Calculated properties

HSE predicts that Rh3P2 (P-4m2) has a calculated band-gap energy of 0.00 eV.
PBEsol+SOC gives FeLiF4 (Cmmm) (uniaxial [100] strain of +1.6%) a net spin moment of 0.00 μB per atom.
LDA gives Zn3HgS3Se (R3m) a mh* (harmonic average over directions) of 0.298 m_e.
LDA gives rhombohedral Bi2Se3 (R-3m) (-4.5% uniaxial strain along [0001]) (remark: without LO-TO splitting) an ω_max(Γ) of 176 cm-1. As measured, Bi2Se3 (R-3m) has a highest zone-centre phonon of 178 cm⁻¹ (at 4 K, by Raman scattering, on a single crystal).
LDA gives SrLaPd2As2 (P-3m1) a calculated band-gap energy of 0.00 eV.
PET-MAD-S 1.6 (machine-learned potential) predicts that Ti2Al3 (P4/m) (remark: without LO-TO splitting) has an ω_max(Γ) of 338 cm-1.
GGA-PBEsol predicts that PbSnMg2S2Se2 (Cm) has a mh* (harmonic average over directions) of 0.472 m_e, a Voigt–Reuss–Hill shear modulus of 26.36 GPa, a Young's modulus (Voigt–Reuss–Hill average) of 68.95 GPa, a maximum zone-centre vibrational frequency of the computational cell of 272.7 cm-1, an enthalpy of mixing ΔH_mix from the C2/m end members MgPbSSe and MgSnSSe of 1.093 meV per atom and a polycrystalline Poisson's ratio ν (Hill average) of 0.308.
rev-vdW-DF2 predicts that Pd2La2GeAs (P-6m2) (at 1 gigapascals) has a volume of 22.8 Å³/atom.
rVV10 predicts that ZnN6 (P21/c) ((100) plane strained biaxially by +1.5%, remaining dimensions unchanged) has a strain energy of 0.960 meV per atom and an average of the two in-plane principal stresses (tension taken as positive) of 0.691 GPa.
PET-OMAD-S (machine-learned potential) gives Zn3CdS3Te (Cm) (uniaxial [100] strain of +3%) a volume of 22.8 Å³/atom.
r²SCAN+SOC predicts that Ta3Mo5 (Amm2) has a heat of formation of -0.13 eV/atom.
mBEEF gives ZrBaN2 (I-42d) a mh* (harmonic average over directions) of 0.844 m_e.
r²SCAN gives V2Co (I4/mcm) an electronic density of states near the Fermi level (within about 0.2 eV) of 1.079 states/eV per atom, a polarization-averaged intraband plasma energy of 3.297 eV, a basal-plane Drude plasma energy ħω_p of 3.387 eV, a Drude plasma energy ħω_p along the c axis of 3.108 eV, an orientationally averaged ρλ figure of merit of 10.02 10⁻¹⁶ Ω m² and a basal-plane ρλ of 9.809 10⁻¹⁶ Ω m².
PET-OMAD-S (machine-learned potential) predicts that LiTiPdAl (F-43m) has a volume of 14.2 Å³/atom.
r²SCAN+rVV10 gives NiLaMgSi2 (I-4m2) (lattice parameters set to MgLaPdSi2 values) an electronic density of states near the Fermi level (within about 0.2 eV) of 0.300 states/eV per atom.
HSE06+D3(BJ) predicts that Pt4HfSe9Te (P3m1) (+0.8% biaxial strain parallel to (0001)) has an electronic density of states near the Fermi level (within about 0.4 eV) of 0.151 states/eV per atom, a strain energy of 1.508 meV per atom and an average of the two in-plane principal stresses (tension taken as positive) of 1.521 GPa.
SCAN gives SnSc3 (P63/mmc) an electronic density of states near the Fermi level (within about 0.2 eV) of 1.663 states/eV per atom.
PET-OMAD-S (machine-learned potential) predicts that ZrWAg (P4/nmm) has a lowest optical-branch frequency at the BZ center (negative for an imaginary mode) of 80.74 cm-1.
r²SCAN predicts that Zn3CdSeTe3 (R3m) (at 2 gigapascals) has a lowest optical-branch frequency at the BZ center (negative for an imaginary mode) of 28.87 cm-1, a mean electronic dielectric constant ε∞ of 7.450 and an orientationally averaged refractive index in the long-wavelength limit of 2.729.
HSE gives InCdLiSe3 (Cm) (-1.2% biaxial strain parallel to (001)) a calculated band-gap energy of 2.04 eV.
rev-vdW-DF2 predicts that Li4NCl (R-3m) has a volume of 12.9 Å³/atom.
BLYP gives GaZn2PtBa (I4mm) a heat of formation of -0.61 eV/atom.
LDA+U predicts that VInSbF6 (P3) (+2% biaxial strain in the (0001) plane) has a highest spin magnetic moment among all atomic sites of 2.617 μ_B.
LDA gives Si2N2O (Cc) (remark: doubtful: it includes the strain energy of another functional's geometry) a heat of formation of -1.85 eV/atom. In the lab, Si2N2O (Cmc21) shows a formation enthalpy of -888 kJ/mol (powder, 298.15 K, Knudsen-cell mass spectrometry).
GGA-PBEsol gives AlAu2Y2 (Cmmm) an electronic density of states near the Fermi level (within about 0.2 eV) of 0.628 states/eV per atom, a Voigt–Reuss–Hill shear modulus of 33.19 GPa, a Young's modulus (Voigt–Reuss–Hill average) of 87.89 GPa, a polycrystalline Poisson's ratio ν (Hill average) of 0.324, a longitudinal sound velocity vl (polycrystalline) of 3.743 km s⁻¹ and a S-wave velocity of the polycrystalline material of 1.911 km s⁻¹.
HSE predicts that Er2BiTe (R-3m) (on the lattice of Y2BiTe) has a net spin moment of 1.51 μB per atom.
GGA-PBEsol predicts that Hg2Cd2SSe3 (P3m1) has a B0 of 53 GPa.
LDA predicts that GaInHf2 (P4/mmm) has an electronic density of states near the Fermi level (within about 0.2 eV) of 0.694 states/eV per atom.
r²SCAN predicts that MoZrC2 (R3m) has a density of 7.514 g cm⁻³, a mean nearest-neighbour distance of 2.219 Å, an a of 3.138 Å, a unit cell dimension c of 16.42 Å and a ⟨dNN⟩ (Zr site, 6-fold coordination) of 2.330 Å.
HSE gives Al4Ir5Ta (P4/mmm) a calculated band-gap energy of 0.00 eV.
HISS+SOC predicts that CaB2TiO6 (R-3c) (remark: doubtful) has an electron effective mass m* of 3.67 m_e.
r²SCAN predicts that TlSbF6 (R-3m) (shear strain of +4.5% between the [1-100] and [11-20] directions) (remark: doubtful: two programs disagree under PBEsol) has a min. Tl–1NN distance of 2.852 Å and a longest Tl–neighbour distance in the first coordination sphere of 3.158 Å.